{"compound": "BeSi2S", "space_group": "R3m", "system": "temperature: 300, grain: 20", "method": "Boltzmann equation in PET-MAD, on a structure that the potential relaxed and DFT didn't", "mean lattice thermal conductivity at 300 K by the Boltzmann equation in a learned potential [W/(m K)]": 35.98, "lattice thermal conductivity in its best direction at 300 K by the Boltzmann equation in a learned potential [W/(m K)]": 37.53, "lattice thermal conductivity in its worst direction at 300 K by the Boltzmann equation in a learned potential [W/(m K)]": 32.90, "ratio of the best direction's lattice thermal conductivity to the worst's at 300 K by the Boltzmann equation in a learned potential": 1.14, "mean lattice thermal conductivity with one isotope of each element at 300 K by the Boltzmann equation in a learned potential [W/(m K)]": 36.88, "mean width of the phonons, as a share of their frequency, at 300 K by the Boltzmann equation in a learned potential [%]": 0.80}
{"compound": "ZnGa4ON4", "space_group": "I-4", "system": "temperature: 300", "method": "Boltzmann equation in PET-MAD, on a structure that the potential relaxed and DFT didn't", "mean lattice thermal conductivity at 300 K by the Boltzmann equation in a learned potential [W/(m K)]": 48.37, "lattice thermal conductivity in its best direction at 300 K by the Boltzmann equation in a learned potential [W/(m K)]": 49.51, "lattice thermal conductivity in its worst direction at 300 K by the Boltzmann equation in a learned potential [W/(m K)]": 46.09, "ratio of the best direction's lattice thermal conductivity to the worst's at 300 K by the Boltzmann equation in a learned potential": 1.07, "mean lattice thermal conductivity with one isotope of each element at 300 K by the Boltzmann equation in a learned potential [W/(m K)]": 49.95, "mean width of the phonons, as a share of their frequency, at 300 K by the Boltzmann equation in a learned potential [%]": 0.79}
{"compound": "ScGaO3", "space_group": "P6_3cm", "system": "temperature: 300", "method": "Boltzmann equation in PET-MAD, on a structure that the potential relaxed and DFT didn't", "mean lattice thermal conductivity at 300 K by the Boltzmann equation in a learned potential [W/(m K)]": 11.85, "lattice thermal conductivity in its best direction at 300 K by the Boltzmann equation in a learned potential [W/(m K)]": 13.18, "lattice thermal conductivity in its worst direction at 300 K by the Boltzmann equation in a learned potential [W/(m K)]": 11.18, "ratio of the best direction's lattice thermal conductivity to the worst's at 300 K by the Boltzmann equation in a learned potential": 1.18, "mean lattice thermal conductivity with one isotope of each element at 300 K by the Boltzmann equation in a learned potential [W/(m K)]": 12.13, "mean width of the phonons, as a share of their frequency, at 300 K by the Boltzmann equation in a learned potential [%]": 1.80}
{"compound": "Na2CdZnP2", "space_group": "Pmma", "system": "temperature: 300", "method": "Boltzmann equation in PET-MAD, on a structure that the potential relaxed and DFT didn't", "mean lattice thermal conductivity at 300 K by the Boltzmann equation in a learned potential [W/(m K)]": 1.00, "lattice thermal conductivity in its best direction at 300 K by the Boltzmann equation in a learned potential [W/(m K)]": 1.33, "lattice thermal conductivity in its worst direction at 300 K by the Boltzmann equation in a learned potential [W/(m K)]": 0.54, "ratio of the best direction's lattice thermal conductivity to the worst's at 300 K by the Boltzmann equation in a learned potential": 2.47, "mean lattice thermal conductivity with one isotope of each element at 300 K by the Boltzmann equation in a learned potential [W/(m K)]": 1.01, "mean width of the phonons, as a share of their frequency, at 300 K by the Boltzmann equation in a learned potential [%]": 7.75}
{"compound": "MgGa2O4", "space_group": "Fd-3m", "system": "temperature: 300", "method": "Boltzmann equation in PET-MAD, on a structure that the potential relaxed and DFT didn't", "mean lattice thermal conductivity at 300 K by the Boltzmann equation in a learned potential [W/(m K)]": 20.77, "lattice thermal conductivity in its best direction at 300 K by the Boltzmann equation in a learned potential [W/(m K)]": 20.77, "lattice thermal conductivity in its worst direction at 300 K by the Boltzmann equation in a learned potential [W/(m K)]": 20.77, "ratio of the best direction's lattice thermal conductivity to the worst's at 300 K by the Boltzmann equation in a learned potential": 1.00, "mean lattice thermal conductivity with one isotope of each element at 300 K by the Boltzmann equation in a learned potential [W/(m K)]": 21.06, "mean width of the phonons, as a share of their frequency, at 300 K by the Boltzmann equation in a learned potential [%]": 1.47, "measured": "thermal conductivity 16.26 W/(m K) (spinel, single crystal, 298 K)"}
{"compound": "sulvanite-type Cu3VSe4", "system": "temperature: 300, grain: 50", "method": "Boltzmann equation in PET-MAD, on a structure that the potential relaxed and DFT didn't", "mean lattice thermal conductivity at 300 K by the Boltzmann equation in a learned potential [W/(m K)]": 6.74, "lattice thermal conductivity in its best direction at 300 K by the Boltzmann equation in a learned potential [W/(m K)]": 6.74, "lattice thermal conductivity in its worst direction at 300 K by the Boltzmann equation in a learned potential [W/(m K)]": 6.74, "ratio of the best direction's lattice thermal conductivity to the worst's at 300 K by the Boltzmann equation in a learned potential": 1.00, "mean lattice thermal conductivity with one isotope of each element at 300 K by the Boltzmann equation in a learned potential [W/(m K)]": 6.84, "mean width of the phonons, as a share of their frequency, at 300 K by the Boltzmann equation in a learned potential [%]": 1.55, "measured": "thermal conductivity 7.07 W/(m K) (polycrystal, 99% dense, 323 K, less the electrons' part, laser flash with Dulong-Petit heat capacity)"}
{"compound": "Sc2O2S", "space_group": "P-3m1", "system": "temperature: 300", "method": "Boltzmann equation in PET-MAD, on a structure that the potential relaxed and DFT didn't", "mean lattice thermal conductivity at 300 K by the Boltzmann equation in a learned potential [W/(m K)]": 14.19, "lattice thermal conductivity in its best direction at 300 K by the Boltzmann equation in a learned potential [W/(m K)]": 15.76, "lattice thermal conductivity in its worst direction at 300 K by the Boltzmann equation in a learned potential [W/(m K)]": 11.06, "ratio of the best direction's lattice thermal conductivity to the worst's at 300 K by the Boltzmann equation in a learned potential": 1.42, "mean lattice thermal conductivity with one isotope of each element at 300 K by the Boltzmann equation in a learned potential [W/(m K)]": 14.33, "mean width of the phonons, as a share of their frequency, at 300 K by the Boltzmann equation in a learned potential [%]": 1.21}
{"compound": "Ag2ZnGeSe4", "space_group": "I-4", "system": "temperature: 300", "method": "Boltzmann equation in PET-MAD, on a structure that the potential relaxed and DFT didn't", "mean lattice thermal conductivity at 300 K by the Boltzmann equation in a learned potential [W/(m K)]": 0.61, "lattice thermal conductivity in its best direction at 300 K by the Boltzmann equation in a learned potential [W/(m K)]": 0.64, "lattice thermal conductivity in its worst direction at 300 K by the Boltzmann equation in a learned potential [W/(m K)]": 0.54, "ratio of the best direction's lattice thermal conductivity to the worst's at 300 K by the Boltzmann equation in a learned potential": 1.18, "mean lattice thermal conductivity with one isotope of each element at 300 K by the Boltzmann equation in a learned potential [W/(m K)]": 0.61, "mean width of the phonons, as a share of their frequency, at 300 K by the Boltzmann equation in a learned potential [%]": 6.12}
{"compound": "BaAl2Ge2", "space_group": "Pnma", "system": "temperature: 300", "method": "Boltzmann equation in PET-MAD, on a structure that the potential relaxed and DFT didn't", "mean lattice thermal conductivity at 300 K by the Boltzmann equation in a learned potential [W/(m K)]": 4.25, "lattice thermal conductivity in its best direction at 300 K by the Boltzmann equation in a learned potential [W/(m K)]": 6.50, "lattice thermal conductivity in its worst direction at 300 K by the Boltzmann equation in a learned potential [W/(m K)]": 2.94, "ratio of the best direction's lattice thermal conductivity to the worst's at 300 K by the Boltzmann equation in a learned potential": 2.21, "mean lattice thermal conductivity with one isotope of each element at 300 K by the Boltzmann equation in a learned potential [W/(m K)]": 4.45, "mean width of the phonons, as a share of their frequency, at 300 K by the Boltzmann equation in a learned potential [%]": 0.84}
{"compound": "LaZnPO", "space_group": "P4/nmm", "system": "temperature: 300", "method": "Boltzmann equation in PET-MAD, on a structure that the potential relaxed and DFT didn't", "mean lattice thermal conductivity at 300 K by the Boltzmann equation in a learned potential [W/(m K)]": 7.93, "lattice thermal conductivity in its best direction at 300 K by the Boltzmann equation in a learned potential [W/(m K)]": 10.15, "lattice thermal conductivity in its worst direction at 300 K by the Boltzmann equation in a learned potential [W/(m K)]": 3.50, "ratio of the best direction's lattice thermal conductivity to the worst's at 300 K by the Boltzmann equation in a learned potential": 2.90, "mean lattice thermal conductivity with one isotope of each element at 300 K by the Boltzmann equation in a learned potential [W/(m K)]": 8.07, "mean width of the phonons, as a share of their frequency, at 300 K by the Boltzmann equation in a learned potential [%]": 1.77}
{"compound": "Bi4Cu2O9", "space_group": "P-42_1c", "system": "temperature: 300", "method": "Boltzmann equation in PET-MAD, on a structure that the potential relaxed and DFT didn't", "mean lattice thermal conductivity at 300 K by the Boltzmann equation in a learned potential [W/(m K)]": 1.10, "lattice thermal conductivity in its best direction at 300 K by the Boltzmann equation in a learned potential [W/(m K)]": 1.21, "lattice thermal conductivity in its worst direction at 300 K by the Boltzmann equation in a learned potential [W/(m K)]": 0.88, "ratio of the best direction's lattice thermal conductivity to the worst's at 300 K by the Boltzmann equation in a learned potential": 1.37, "mean lattice thermal conductivity with one isotope of each element at 300 K by the Boltzmann equation in a learned potential [W/(m K)]": 1.10, "mean width of the phonons, as a share of their frequency, at 300 K by the Boltzmann equation in a learned potential [%]": 7.33}
{"compound": "HgPtO3", "space_group": "Pmma", "system": "temperature: 300", "method": "Boltzmann equation in PET-MAD, on a structure that the potential relaxed and DFT didn't", "mean lattice thermal conductivity at 300 K by the Boltzmann equation in a learned potential [W/(m K)]": 17.08, "lattice thermal conductivity in its best direction at 300 K by the Boltzmann equation in a learned potential [W/(m K)]": 26.73, "lattice thermal conductivity in its worst direction at 300 K by the Boltzmann equation in a learned potential [W/(m K)]": 7.31, "ratio of the best direction's lattice thermal conductivity to the worst's at 300 K by the Boltzmann equation in a learned potential": 3.66, "mean lattice thermal conductivity with one isotope of each element at 300 K by the Boltzmann equation in a learned potential [W/(m K)]": 17.25, "mean width of the phonons, as a share of their frequency, at 300 K by the Boltzmann equation in a learned potential [%]": 1.03}
{"compound": "Na3AlAs2", "space_group": "Ibam", "system": "temperature: 300", "method": "Boltzmann equation in PET-MAD, on a structure that the potential relaxed and DFT didn't", "mean lattice thermal conductivity at 300 K by the Boltzmann equation in a learned potential [W/(m K)]": 1.19, "lattice thermal conductivity in its best direction at 300 K by the Boltzmann equation in a learned potential [W/(m K)]": 1.42, "lattice thermal conductivity in its worst direction at 300 K by the Boltzmann equation in a learned potential [W/(m K)]": 1.05, "ratio of the best direction's lattice thermal conductivity to the worst's at 300 K by the Boltzmann equation in a learned potential": 1.35, "mean lattice thermal conductivity with one isotope of each element at 300 K by the Boltzmann equation in a learned potential [W/(m K)]": 1.19, "mean width of the phonons, as a share of their frequency, at 300 K by the Boltzmann equation in a learned potential [%]": 6.61}
{"compound": "HgHfTeO6", "space_group": "Pna21", "system": "temperature: 300", "method": "Boltzmann equation in PET-MAD, on a structure that the potential relaxed and DFT didn't", "mean lattice thermal conductivity at 300 K by the Boltzmann equation in a learned potential [W/(m K)]": 2.11, "mean lattice thermal conductivity with one isotope of each element at 300 K by the Boltzmann equation in a learned potential [W/(m K)]": 2.12, "mean width of the phonons, as a share of their frequency, at 300 K by the Boltzmann equation in a learned potential [%]": 2.48, "share of the lattice thermal conductivity that is tunnelling between modes at 300 K by the Boltzmann equation in a learned potential [%]": 17.84, "share of the heat-carrying phonons' scattering that is by four-phonon collisions at 300 K by the Boltzmann equation in a learned potential [%]": 7.7, "free path beyond which half of the heat is carried at 300 K by the Boltzmann equation in a learned potential [nm]": 6.1}
{"compound": "CsNiO2", "space_group": "Cmce", "system": "temperature: 300", "method": "Boltzmann equation in PET-OMat, on a structure that the potential relaxed and DFT didn't", "mean lattice thermal conductivity at 300 K by the Boltzmann equation in a learned potential [W/(m K)]": 1.21, "lattice thermal conductivity in its best direction at 300 K by the Boltzmann equation in a learned potential [W/(m K)]": 1.71, "lattice thermal conductivity in its worst direction at 300 K by the Boltzmann equation in a learned potential [W/(m K)]": 0.63, "ratio of the best direction's lattice thermal conductivity to the worst's at 300 K by the Boltzmann equation in a learned potential": 2.72, "mean lattice thermal conductivity with one isotope of each element at 300 K by the Boltzmann equation in a learned potential [W/(m K)]": 1.21, "mean width of the phonons, as a share of their frequency, at 300 K by the Boltzmann equation in a learned potential [%]": 5.80}
{"compound": "Sr2CdSb2", "space_group": "Cmc2_1", "system": "temperature: 300", "method": "Boltzmann equation in PET-MAD, on a structure that the potential relaxed and DFT didn't", "mean lattice thermal conductivity at 300 K by the Boltzmann equation in a learned potential [W/(m K)]": 1.01, "lattice thermal conductivity in its best direction at 300 K by the Boltzmann equation in a learned potential [W/(m K)]": 1.37, "lattice thermal conductivity in its worst direction at 300 K by the Boltzmann equation in a learned potential [W/(m K)]": 0.74, "ratio of the best direction's lattice thermal conductivity to the worst's at 300 K by the Boltzmann equation in a learned potential": 1.84, "mean lattice thermal conductivity with one isotope of each element at 300 K by the Boltzmann equation in a learned potential [W/(m K)]": 1.02, "mean width of the phonons, as a share of their frequency, at 300 K by the Boltzmann equation in a learned potential [%]": 3.06}
{"compound": "ordered BeSn0.5Ge0.5As2", "space_group": "I-4", "system": "temperature: 300", "method": "Boltzmann equation in PET-MAD, on a structure that the potential relaxed and DFT didn't", "mean lattice thermal conductivity at 300 K by the Boltzmann equation in a learned potential [W/(m K)]": 27.95, "lattice thermal conductivity in its best direction at 300 K by the Boltzmann equation in a learned potential [W/(m K)]": 29.34, "lattice thermal conductivity in its worst direction at 300 K by the Boltzmann equation in a learned potential [W/(m K)]": 25.17, "ratio of the best direction's lattice thermal conductivity to the worst's at 300 K by the Boltzmann equation in a learned potential": 1.17, "mean lattice thermal conductivity with one isotope of each element at 300 K by the Boltzmann equation in a learned potential [W/(m K)]": 29.56, "mean width of the phonons, as a share of their frequency, at 300 K by the Boltzmann equation in a learned potential [%]": 0.33}
{"compound": "ordered Mg0.5Zn0.5S", "space_group": "P-4m2", "system": "temperature: 300", "method": "Boltzmann equation in PET-MAD, on a structure that the potential relaxed and DFT didn't", "mean lattice thermal conductivity at 300 K by the Boltzmann equation in a learned potential [W/(m K)]": 20.69, "lattice thermal conductivity in its best direction at 300 K by the Boltzmann equation in a learned potential [W/(m K)]": 22.46, "lattice thermal conductivity in its worst direction at 300 K by the Boltzmann equation in a learned potential [W/(m K)]": 17.16, "ratio of the best direction's lattice thermal conductivity to the worst's at 300 K by the Boltzmann equation in a learned potential": 1.31, "mean lattice thermal conductivity with one isotope of each element at 300 K by the Boltzmann equation in a learned potential [W/(m K)]": 21.93, "mean width of the phonons, as a share of their frequency, at 300 K by the Boltzmann equation in a learned potential [%]": 0.83}
{"compound": "LiAl2AsSe2", "space_group": "I-4m2", "system": "temperature: 300", "method": "Boltzmann equation in PET-MAD, on a structure that the potential relaxed and DFT didn't", "mean lattice thermal conductivity at 300 K by the Boltzmann equation in a learned potential [W/(m K)]": 23.22, "lattice thermal conductivity in its best direction at 300 K by the Boltzmann equation in a learned potential [W/(m K)]": 30.55, "lattice thermal conductivity in its worst direction at 300 K by the Boltzmann equation in a learned potential [W/(m K)]": 8.55, "ratio of the best direction's lattice thermal conductivity to the worst's at 300 K by the Boltzmann equation in a learned potential": 3.57, "mean lattice thermal conductivity with one isotope of each element at 300 K by the Boltzmann equation in a learned potential [W/(m K)]": 26.38, "mean width of the phonons, as a share of their frequency, at 300 K by the Boltzmann equation in a learned potential [%]": 0.50}
{"compound": "Cd2TaN3", "space_group": "Cmc21", "system": "temperature: 300", "method": "Boltzmann equation in PET-MAD, on a structure that the potential relaxed and DFT didn't", "mean lattice thermal conductivity at 300 K by the Boltzmann equation in a learned potential [W/(m K)]": 14.26, "lattice thermal conductivity in its best direction at 300 K by the Boltzmann equation in a learned potential [W/(m K)]": 15.44, "lattice thermal conductivity in its worst direction at 300 K by the Boltzmann equation in a learned potential [W/(m K)]": 13.23, "ratio of the best direction's lattice thermal conductivity to the worst's at 300 K by the Boltzmann equation in a learned potential": 1.17, "mean lattice thermal conductivity with one isotope of each element at 300 K by the Boltzmann equation in a learned potential [W/(m K)]": 14.54, "mean width of the phonons, as a share of their frequency, at 300 K by the Boltzmann equation in a learned potential [%]": 1.00}
{"compound": "RbBaSr3MgSbTe4", "space_group": "P4/nmm", "system": "temperature: 300", "method": "Boltzmann equation in PET-MAD, on a structure that the potential relaxed and DFT didn't", "mean lattice thermal conductivity at 300 K by the Boltzmann equation in a learned potential [W/(m K)]": 3.53, "lattice thermal conductivity in its best direction at 300 K by the Boltzmann equation in a learned potential [W/(m K)]": 4.55, "lattice thermal conductivity in its worst direction at 300 K by the Boltzmann equation in a learned potential [W/(m K)]": 1.49, "ratio of the best direction's lattice thermal conductivity to the worst's at 300 K by the Boltzmann equation in a learned potential": 3.06, "mean lattice thermal conductivity with one isotope of each element at 300 K by the Boltzmann equation in a learned potential [W/(m K)]": 3.60, "mean width of the phonons, as a share of their frequency, at 300 K by the Boltzmann equation in a learned potential [%]": 1.49}
{"compound": "Sc2OSe2", "space_group": "P-3", "system": "temperature: 300", "method": "Boltzmann equation in PET-MAD, on a structure that the potential relaxed and DFT didn't", "mean lattice thermal conductivity at 300 K by the Boltzmann equation in a learned potential [W/(m K)]": 2.34, "lattice thermal conductivity in its best direction at 300 K by the Boltzmann equation in a learned potential [W/(m K)]": 2.49, "lattice thermal conductivity in its worst direction at 300 K by the Boltzmann equation in a learned potential [W/(m K)]": 2.06, "ratio of the best direction's lattice thermal conductivity to the worst's at 300 K by the Boltzmann equation in a learned potential": 1.21, "mean lattice thermal conductivity with one isotope of each element at 300 K by the Boltzmann equation in a learned potential [W/(m K)]": 2.36, "mean width of the phonons, as a share of their frequency, at 300 K by the Boltzmann equation in a learned potential [%]": 2.28}
{"compound": "BaSr4MgSiTe4", "space_group": "P4/nmm", "system": "temperature: 300", "method": "Boltzmann equation in PET-MAD, on a structure that the potential relaxed and DFT didn't", "mean lattice thermal conductivity at 300 K by the Boltzmann equation in a learned potential [W/(m K)]": 4.75, "lattice thermal conductivity in its best direction at 300 K by the Boltzmann equation in a learned potential [W/(m K)]": 6.22, "lattice thermal conductivity in its worst direction at 300 K by the Boltzmann equation in a learned potential [W/(m K)]": 1.79, "ratio of the best direction's lattice thermal conductivity to the worst's at 300 K by the Boltzmann equation in a learned potential": 3.48, "mean lattice thermal conductivity with one isotope of each element at 300 K by the Boltzmann equation in a learned potential [W/(m K)]": 4.85, "mean width of the phonons, as a share of their frequency, at 300 K by the Boltzmann equation in a learned potential [%]": 1.23}
{"compound": "InGaO3", "space_group": "P63/mmc", "system": "temperature: 300", "method": "Boltzmann equation in PET-MAD, on a structure that the potential relaxed and DFT didn't", "mean lattice thermal conductivity at 300 K by the Boltzmann equation in a learned potential [W/(m K)]": 22.70, "lattice thermal conductivity in its best direction at 300 K by the Boltzmann equation in a learned potential [W/(m K)]": 24.80, "lattice thermal conductivity in its worst direction at 300 K by the Boltzmann equation in a learned potential [W/(m K)]": 18.49, "ratio of the best direction's lattice thermal conductivity to the worst's at 300 K by the Boltzmann equation in a learned potential": 1.34, "mean lattice thermal conductivity with one isotope of each element at 300 K by the Boltzmann equation in a learned potential [W/(m K)]": 22.84, "mean width of the phonons, as a share of their frequency, at 300 K by the Boltzmann equation in a learned potential [%]": 1.50}